First-principles data

| Compound | Space group | Theory | Result | observed |
|---|---|---|---|---|
| tetragonal ordered ZnTe0.25Se0.75 | I-42m | HSE06 | calculated minimum direct band gap 2.30 eV | - |
| orthorhombic TiGdSbO6 | Pna2_1 | HSE06 | calculated minimum direct band gap 4.59 eV; ρ 6.57 g cm⁻³; energy relative to competing phases -13 meV per atom | - |
| monoclinic HgPb2O2I2 | C2/m | HSE06 | calculated minimum direct band gap 2.84 eV | - |
| orthorhombic WTiTlO5F | Ima2 | HSEsol | calculated minimum direct band gap 4.38 eV; calculated band gap with SOC 4.26 eV; ρ 6.68 g cm⁻³; energy relative to competing phases 23 meV per atom | - |
| orthorhombic Y2Mo3O12 | Pbcn | HSE06 | calculated minimum direct band gap 5.54 eV | - |
| monoclinic arsenic tritelluride | P2_1/c | HSE06 | calculated minimum direct band gap 1.29 eV; calculated band gap with SOC 1.07 eV | band gap 1.0 eV |
| monoclinic V3Zn2LiO8 | C2/m | HSE06 | calculated minimum direct band gap 1.95 eV | - |
| cubic niobium iron antimonide | F-43m | HSE06 | calculated minimum direct band gap 2.12 eV; calculated band gap with SOC 1.25 eV | band gap 0.41 eV (room-temperature FTIR reflectance) |
| orthorhombic ordered Sc0.5In0.5N | Pmma | HSE06 | calculated minimum direct band gap 2.09 eV | - |
| BaB2O4 | R3c | HSE06 | calculated minimum direct band gap 6.68 eV | - |
| rhombohedral Rb2PtBr6O18 | R-3 | HSE06 | calculated minimum direct band gap 4.23 eV | - |
| cubic ordered Mg0.75Cd0.25S | Pm-3m | HSE06 | calculated minimum direct band gap 2.32 eV | - |